First-principles data

| Compound | Symmetry | Case | Functional | Remark | Theoretical band gap [eV] | experiment |
|---|---|---|---|---|---|---|
| AsSeI | P21/c | - | LAK | - | 1.9 | - |
| KGaSnSe4 | I222 | on the r2SCAN+rVV10 structure | G0W0@PBE | - | 3.0 | KGaSnSe4 (γ, cubic, Pa-3): band gap 2.1 eV |
| CuSe3Br | Pmna | - | r2SCANh | - | 1.9 | CuSe3Br (phase not stated): optical gap 2.0 eV (single crystal, 298 K, approximate value, spectral reflectance) |
| Cs2PdSe8 | I41/acd | on the r2SCAN+rVV10 structure | LC-ωPBE | - | 6.8 | - |
| lacunar spinel GaMo4S8 | F-43m | on the r2SCAN structure | PBEsol+DMFT at 600 K, paramagnetic | - | 0.0 | - |
| Tl4CdI6 | P4/mnc | - | r2SCAN+D3 | - | 2.4 | band gap 2.8 eV (direct) |
| NaYbS2 | R-3m | on the r2SCAN structure | HLE17 | - | 0.0 | band gap 2.7 eV (optical absorption) |
| Bi2O2Se | I4/mmm | on the r2SCAN structure | G0W0@r2SCAN, plus r2SCAN's shift by spin-orbit coupling | - | 0.9 | - |
| cotunnite-type CaH2 | Pnma | - | PBE+D3 | - | 3.0 | - |
| half-Heusler YPtSb | - | - | B3LYP | - | 0.7 | band gap 0.16 eV (high-temperature resistivity) |
| Cs2CdGe3Se8 | P212121 | on the r2SCAN+rVV10 structure | r2SCAN0 | - | 3.3 | band gap 2.49 eV (orthorhombic) |
| rocksalt SmTe | - | 4f electrons in the valence, on the r2SCAN+U structure | r2SCAN0 | - | 1.7 | band gap 0.63 eV (cubic, 4f-5d transition) |
| tetragonal CsAuCl3 perovskite | I4/mmm | - | HSE06+D3 | - | 1.4 | - |
| ThOSe | P4/nmm | - | HSE06 hybrid DFT | - | 1.5 | band gap 1.65 eV (single crystal, single-crystal optical absorption) |
| tetragonal BaMoO4 | - | - | r2SCAN meta-GGA | - | 4.5 | optical gap 4.5 eV (scheelite, powder, ball-milled 5 h at 500 rpm, crystallite size 24 nm, UV-Vis absorption) |
| CaTe2O5 | P21/c | - | r2SCAN+D3 | - | 3.8 | - |
| BaY2ZnO5 | Pnma | - | B3LYP | - | 5.2 | - |
| PrAs | Fm-3m | - | AM05 | 4f levels left out | 0.0 | - |
| half-Heusler TiNiSb | - | - | optB88-vdW | - | 0.0 | - |
| Tl2Te | C2/c | - | HSE06+D3 | - | 0.5 | - |
| zincospiroffite (Zn2Te3O8) | - | - | PBE0 | - | 5.6 | band gap 3.75 eV (single crystal, optical absorption) |
| Sr2CdGe2OS6 | P-421m | on the r2SCAN structure | B3LYP | - | 3.9 | band gap 3.62 eV (tetragonal) |
| Tb4GaSbS9 | Aea2 | on the r2SCAN structure | CAM-B3LYP | 4f levels left out | 5.9 | band gap 2.44 eV (orthorhombic) |
| rocksalt LaP | Fm-3m | - | HSEsol | - | 0.0 | - |